{"formula": "GeSb2Te4", "sg": "R-3m", "case": "(10-11) facet, 7.3-Å-thick slab", "xc": "GGA-PBEsol", "work function [eV]": 4.86}
{"formula": "ZrTe2", "sg": "P-3m1", "case": "nanosheet, number of layers: 3", "xc": "PBE+D3(BJ)", "work function [eV]": 4.89}
{"formula": "TaMo2", "sg": "Fmmm", "case": "(100) facet, 7.9-Å-thick slab", "xc": "GGA-PBEsol", "work function [eV]": 4.04}
{"formula": "AuLiGa", "sg": "F-43m", "case": "(110) facet, 10.6-Å-thick slab", "xc": "r²SCAN", "work function [eV]": 3.54}
{"formula": "InSbSeTe2", "sg": "R3m", "case": "sheet, 3 layers", "xc": "PBE+D3(BJ)", "remark": "doubtful", "work function [eV]": 5.35}
{"formula": "Fe", "case": "film with its surfaces parallel to the (111) planes, ≈10 Å thick, Fe → Ru substitution at the outermost Fe sites", "xc": "GGA-PBEsol", "remark": "doubtful", "work function [eV]": 5.29}
{"formula": "ordered W0.5Mo0.5Si2", "sg": "Cmmm", "case": "(100) facet, 11.2-Å-thick slab", "xc": "LDA", "work function [eV]": 4.51}
{"formula": "VSe2", "case": "As(Se) center in a sheet, 4.17% As doping", "xc": "GGA-PBE", "work function [eV]": 5.05}
{"formula": "ordered Hf0.25Zr0.75N", "sg": "Imm2", "case": "(100) facet, 4.7-Å-thick slab", "xc": "GGA-PBEsol", "work function [eV]": 3.66}
{"formula": "InBi", "sg": "P4/nmm", "case": "(001) facet, 5.0-Å-thick slab", "xc": "GGA-PBE", "work function [eV]": 4.50}
{"formula": "ordered TiSi0.5Ge0.5", "sg": "C2/m", "case": "(100) facet, 8.7-Å-thick slab", "xc": "LDA", "work function [eV]": 4.00}
{"formula": "LaCuAl3", "case": "film with its surfaces parallel to the (100) planes, ≈8 Å thick, Cu → Ni substitution at the outermost Cu sites", "xc": "optB86b-vdW", "work function [eV]": 4.01}
{"formula": "NiSi", "case": "(001) film, about 9 Å thick, with Ir for the outermost Ni", "xc": "r²SCAN", "work function [eV]": 4.90}
{"formula": "Fe2Ni", "case": "film with its surfaces parallel to the (10-10) planes, t_film ≈ 10 Å, surface ∥ parent {211}_cubic", "xc": "GGA-PBE", "work function [eV]": 4.25}
{"formula": "TiGeSi", "sg": "C2/c", "case": "(100) surface, 6.4 Å film", "xc": "r²SCAN", "work function [eV]": 4.31}
{"formula": "MnNiAs", "sg": "F-43m", "case": "(110) facet, 8.0-Å-thick slab", "xc": "r²SCAN", "work function [eV]": 4.40}
{"formula": "ordered W0.5Mo0.5N", "sg": "Imm2", "case": "(100) facet, 4.3-Å-thick slab", "xc": "GGA-PBE", "work function [eV]": 4.24}
{"formula": "HfZr2N3", "sg": "P-3m1", "case": "(10-10) facet, 8.3-Å-thick slab", "xc": "GGA-PBEsol", "work function [eV]": 3.82}
{"formula": "PtPb4", "sg": "Ccce", "case": "(001) facet, 10.0-Å-thick slab", "xc": "GGA-PBE", "work function [eV]": 3.89}
{"formula": "α-WP2", "case": "(100) facet, 11.2-Å-thick slab", "xc": "GGA-PBE", "work function [eV]": 4.68}
{"formula": "face-centered cubic Al", "case": "(001) facet, 6.0-Å-thick slab", "experiment": "work function = 4.41 eV (fcc, (001) face)", "xc": "r2SCAN+D3(BJ)", "work function [eV]": 4.41}
{"formula": "ordered Hf0.75Zr0.25N", "sg": "Imm2", "case": "(100) facet, 4.7-Å-thick slab", "xc": "r2SCAN+rVV10", "work function [eV]": 3.99}
{"formula": "HfPdSi", "sg": "Pnma", "case": "(010) facet, 7.7-Å-thick slab", "xc": "GGA-PBE", "work function [eV]": 4.08}
{"formula": "WMo6", "sg": "C2/m", "case": "(001) facet, 15.7-Å-thick slab", "xc": "r²SCAN", "work function [eV]": 3.80}
{"formula": "Ni3Fe", "sg": "I4/mmm", "case": "(100) surface, 3.5 Å film", "xc": "GGA-PBEsol", "work function [eV]": 4.87}
{"formula": "TiWRh2", "sg": "P4/mmm", "case": "(110) facet, 5.9-Å-thick slab", "xc": "GGA-PBEsol", "work function [eV]": 4.46}
{"formula": "VSi2", "case": "film with its surfaces parallel to the (0001) planes, ≈8 Å thick, V → Ta substitution at the outermost V sites", "xc": "LDA", "work function [eV]": 4.14}
{"formula": "galena (PbS)", "case": "(110) facet, 10.6-Å-thick slab", "experiment": "PbS (Fm-3m): work function = 4.8 eV", "xc": "WC", "work function [eV]": 4.22}
{"formula": "HfWNi4", "case": "film with its surfaces parallel to the (100) planes, ~8 Å thick ({001} of the parent tetragonal lattice), outermost Ni replaced by Co", "xc": "GGA-PBEsol", "work function [eV]": 4.55}
{"formula": "PtSeTe", "sg": "P3m1", "case": "(11-20) facet, 5.9-Å-thick slab", "xc": "optB88-vdW", "work function [eV]": 5.30}
{"formula": "hexagonal graphite (C)", "case": "nanosheet, number of layers: 3", "experiment": "C (graphene, P63/mmc): work function = 4.34 eV (monolayer, film)", "xc": "rev-vdW-DF2", "work function [eV]": 4.47}
{"formula": "Ta6Mo", "sg": "C2/m", "case": "(001) facet, 14.5-Å-thick slab", "xc": "GGA-PBE", "work function [eV]": 3.83}